Computed values

When grossular (Al2Ca3Si3O12) is calculated with B3LYP (remark: of the electrons alone, at long wavelengths), the refraction index is 1.72 and the optical anisotropy Δn is 0.000. Experiment gives Al2Ca3Si3O12 (Ia-3d) a refractive index of 1.74 (grossular, polycrystal, at 589 nm).

We ran revPBE on orthorhombic CrK2O4 (No. 62) (remark: it relaxed far from the starting structure; of the electrons alone, at long wavelengths) and found that its refraction index is 1.56 and its optical anisotropy Δn is 0.00287. When it is measured, the refractive index is 1.722 (tarapacaite, α, orthorhombic, single crystal, at 589 nm).

When orthorhombic V2NaO5 (No. 59) (r2SCAN+U relaxed structure) is calculated with r2SCAN+U with independent particles and r2SCAN+U's gap (remark: at long wavelengths), the refraction index is 2.74 and the optical anisotropy Δn is 1.44.

When fluorite CdF2 (No. 225) (with r2SCAN cell and atomic positions) is calculated with r2SCAN with independent particles and HSE06's gap, at long wavelengths, the refraction index is 1.59 and the optical anisotropy Δn is 0.000. As measured, it has a refractive index of 1.53 (at 5500 nm).

When trirutile-type Ta2NiO6 is calculated with BLYP (remark: of the electrons alone, at long wavelengths), the refraction index is 2.55 and the optical anisotropy Δn is 0.0809.

When B2 CsCl (r2SCAN+rVV10 optimized structure) is calculated with r2SCAN+rVV10 with independent particles and G0W0's gap, at long wavelengths, the refraction index is 1.61 and the optical anisotropy Δn is 0.000. In the lab, it shows a refractive index of 1.606 (cubic, single crystal, at 10000 nm, 298 K).

We ran r2SCAN+rVV10 with independent particles and G0W0's gap on GaSb (r2SCAN+rVV10 optimized structure) (remark: at long wavelengths) and found that its refraction index is 3.68 and its optical anisotropy Δn is 0.000. Experiment gives it a refractive index of 3.82 (zincblende, at 1708 nm).

We ran r2SCAN with independent particles and HSE06's gap, at 589 nm on aragonite (CaCO3) (with r2SCAN cell and atomic positions) and found that its refraction index is 1.68 and its optical anisotropy Δn is 0.183. As measured, it has a refractive index of 1.632 (aragonite, at 589 nm, mean refractive index over directions) and a size of the birefringence of 0.15 (aragonite, single crystal, at 589 nm).

We ran DFT-PBEsol on tetragonal WCaO4 (No. 88) (with r2SCAN cell and atomic positions) (remark: on the structure from r²SCAN, of the electrons alone, at long wavelengths) and found that its refraction index is 1.97 and its optical anisotropy Δn is 0.0160. Measurements on it find a refractive index of 1.93 (scheelite, single crystal, at 589 nm, mean of the principal indices) and a size of the birefringence of 0.016 (scheelite, single crystal, at 589 nm).

When chalcopyrite ZnGeP2 (with r2SCAN cell and atomic positions) is calculated with r2SCAN with independent particles and HSE06's gap (remark: at long wavelengths), the refraction index is 3.16 and the optical anisotropy Δn is 0.0217. Experimentally, ZnGeP2 (I-42d) has a refractive index of 3.09 (chalcopyrite) and a size of the birefringence of 0.039 (single crystal, positive uniaxial).

When cubic BP is calculated with revPBE+D3 (remark: of the electrons alone, at long wavelengths), the refraction index is 3.02 and the optical anisotropy Δn is 0.000. Experiment gives BP (F-43m) a refractive index of 3.1 (at 589 nm).

When B3 BeTe is calculated with HSEsol (remark: of the electrons alone, at long wavelengths), the refraction index is 2.62 and the optical anisotropy Δn is 0.000. In the lab, it shows a refractive index of 2.65 (at 589 nm).

When B2 TlCl (r2SCAN+rVV10 optimized structure) is calculated with r2SCAN with spin-orbit coupling, by independent particles and with the shift to HSE06's gap, at long wavelengths, the refraction index is 2.33 and the optical anisotropy Δn is 0.000. Experimentally, it has a refractive index of 2.247 (cubic, at 589 nm).

We ran DFT-PBEsol on triclinic TlSbS2 (remark: of the electrons alone, at long wavelengths) and found that its refraction index is 3.49 and its optical anisotropy Δn is 0.625.

When 1:2 ordered perovskite Ta2MgBa3O9 is calculated with r2SCAN+D3 (remark: of the electrons alone, at long wavelengths), the refraction index is 2.07 and the optical anisotropy Δn is 0.0232.

We ran PBE+U on CdCl2-type NiI2 (R-3m) (remark: of the electrons alone, at long wavelengths) and found that its refraction index is 2.21 and its optical anisotropy Δn is 0.577.

When orthorhombic SrN6 (No. 70) is calculated with DFT-r2SCAN (remark: of the electrons alone, at long wavelengths), the refraction index is 1.68 and the optical anisotropy Δn is 0.362.

We ran DFT-HSE06 on Cr2CoO4 spinel (r2SCAN+U relaxed structure) (remark: on the structure from r²SCAN+U, of the electrons alone, at long wavelengths) and found that its refraction index is 2.17 and its optical anisotropy Δn is 0.000.

We ran r2SCAN0 on β-CdP2 (No. 96) (remark: of the electrons alone, at long wavelengths) and found that its refraction index is 2.78 and its optical anisotropy Δn is 0.0910. In experiments on it, the refractive index is 3.422 (single crystal, at 632.8 nm, in the basal plane, 293 K).

We ran DFT-HSE06 on orthorhombic FeHoO3 (No. 62) (geometry from r2SCAN with Grimme's D3 correction) (remark: on the structure from r²SCAN+D3, of the electrons alone, at long wavelengths) and found that its refraction index is 2.23 and its optical anisotropy Δn is 0.0547. In the lab, it shows a size of the birefringence of 0.042 (orthorhombic perovskite, at 633 nm).

We ran RPBE on rhombohedral KIO3 (R3m) (remark: it relaxed far from the starting structure; of the electrons alone, at long wavelengths) and found that its refraction index is 1.67 and its optical anisotropy Δn is 0.107. When KIO3 (monoclinic) is measured, the refractive index is 1.832 (single crystal, at 589 nm, greatest principal value).

When monoclinic Ga2BaSi2O8 (No. 15) is calculated with DFT-r2SCAN (remark: of the electrons alone, at long wavelengths), the refraction index is 1.64 and the optical anisotropy Δn is 0.0157.

We ran r2SCAN0 on paraelectric SbSI (remark: of the electrons alone, at long wavelengths) and found that its refraction index is 2.72 and its optical anisotropy Δn is 0.977. Measurements on SbSI (phase not stated) find a refractive index of 3.8 (single crystal, greatest principal value, typical value).

When cubic double perovskite NbAlSr2O6 is calculated with DFT-PBE (remark: of the electrons alone, at long wavelengths), the refraction index is 2.14 and the optical anisotropy Δn is 0.000.

We ran DFT-PBE on layered perovskite Nb2Sr2O7 (No. 36) (remark: of the electrons alone, at long wavelengths) and found that its refraction index is 2.16 and its optical anisotropy Δn is 0.156. In experiments on Nb2Sr2O7 (Cmc21), the refractive index is 2.17 (at 589 nm, greatest principal value).

When FeErO3 orthoferrite is calculated with DFT-PBE (remark: of the electrons alone, at long wavelengths), the refraction index is 3.45 and the optical anisotropy Δn is 0.233.

We ran PBE0 on tetragonal ZnLa2BaO5 (No. 140) (remark: of the electrons alone, at long wavelengths) and found that its refraction index is 2.03 and its optical anisotropy Δn is 0.0205.

We ran r2SCAN+U with independent particles and HSE06's gap, at 589 nm on rhombohedral Cr2Ba3O8 (No. 166) (r2SCAN+U relaxed structure) and found that its refraction index is 2.17 and its optical anisotropy Δn is 0.0716.

We ran r2SCAN+D3 on rutile ZnF2 (No. 136) (remark: of the electrons alone, at long wavelengths) and found that its refraction index is 1.56 and its optical anisotropy Δn is 0.0316. Experiment gives it a refractive index of 1.497 (rutile, single crystal).

When monoclinic BaTe4O9 (No. 15) is calculated with DFT-PBE (remark: of the electrons alone, at long wavelengths), the refraction index is 2.08 and the optical anisotropy Δn is 0.223.

We ran PBE0 on orthorhombic CuGeO3 (Pmma) (remark: of the electrons alone, at long wavelengths) and found that its refraction index is 1.78 and its optical anisotropy Δn is 0.197.

We ran BLYP on monoclinic double perovskite NbInSr2O6 (remark: of the electrons alone, at long wavelengths) and found that its refraction index is 2.17 and its optical anisotropy Δn is 0.0101.